Simulation summary

crystal & space group & case & method & remark & result & observed \\
\hline
Sr3HfTiO7 & I4mm & - & MACE-MPA-0 (machine-learned potential) & without LO-TO splitting & highest phonon wavenumber at q = 0 (without LO–TO splitting) 702 cm⁻¹ & - \\
ordered Zr$_{0.5}$Hf$_{0.5}$Cu & Pmma, #51 & at 4 GPa & PBE & - & a-axis length 4.098 Å; cell length b 3.179 Å; cell parameter along the c axis 10.35 Å; calculated density 9.770 g/cc; mean nearest-neighbour distance 2.626 Å; shortest bond length from Hf to its first coordination sphere 2.728 Å & - \\
ordered Sn$_{0.5}$Ge$_{0.5}$ & F-43m, #216 & - & SevenNet-0 (machine-learned potential) & - & volume 30.0 Å³ per atom & - \\
Ga$_3$As$_2$Sb & Imm2, #44 & - & PBEsol & - & volume 24.5 Å³ per atom & - \\
Ga$_2$AlSb$_3$ & Imm2, #44 & +1% uniaxial strain along [100] & PBE & without LO-TO splitting & highest phonon wavenumber at q = 0 (without LO–TO splitting) 301 cm⁻¹ & - \\
ordered PbS$_{0.5}$Se$_{0.5}$ & P4/nmm, #129 & started as P4/nmm & WC & doubtful: it includes the strain energy of another functional's geometry & formation energy -0.53 eV/atom & - \\
CuS & P4$_2$/mmc, #131 & -0.8% uniaxial strain along [100] & PBEsol & - & volume 17.3 Å³ per atom & unstrained CuS (P63/mmc): volume 16.96 Å³/atom (295 K, diffraction) \\
ordered CdSe$_{0.625}$Te$_{0.375}$ & P3m1, #156 & -2% biaxial strain in the (0001) plane & PBEsol & - & (0001) out-of-plane strain 1.852 % & - \\